First-principles data

| compound | symmetry | case | functional | remark | mean atomic volume [Å³ per atom] | experiment |
|---|---|---|---|---|---|---|
| C20H14F4O4 | P-1 | - | CHGNet 0.3.0+D3(BJ) (machine-learned potential) | doubtful: it relaxed to a cell whose proportions differ from the given one's by over 8% | 10.0 | volume 10.56 Å³/atom (203 K, diffraction) |
| AlCo2Ta | No. 225 | +0.5% (001) biaxial strain | EAM (force field) | - | 13.7 | - |
| ordered TiTa0.5Nb0.5RuAl5 | No. 139 | - | HSE06 | - | 15.3 | - |
| Ga2ZnLa | No. 63 | - | PBEsol | - | 20.2 | - |
| PtPdNi6Si4 | Pm | - | PBEsol | - | 11.6 | - |
| Pt5LuAs | No. 123 | - | PET-OMat-S (machine-learned potential) | - | 17.0 | - |
| AlCuTe2 | No. 31 | - | r2SCAN | - | 27.6 | - |
| RuAl3 | P63/mmc | +1% biaxial strain in the (11-20) plane | MACE-MPA-0 (machine-learned potential) | - | 15.5 | - |
| In2Ba3O6 | No. 139 | -1.6% (001) biaxial strain | SCAN | - | 17.0 | unstrained In2Ba3O6 (I4/mmm): volume 17.33 Å³/atom (diffraction) |
| Ce2CN2O2 | P-3m1 | - | r2SCAN | - | 16.0 | - |
| Au2InBi | P4/mmm | -0.75% uniaxial strain along [100] | HSEsol | doubtful: the k-mesh, or the interpolation on it, may be too coarse | 23.7 | - |
| CsHTe | No. 11 | under an applied pressure of 1 GPa | HSE06 | - | 33.7 | - |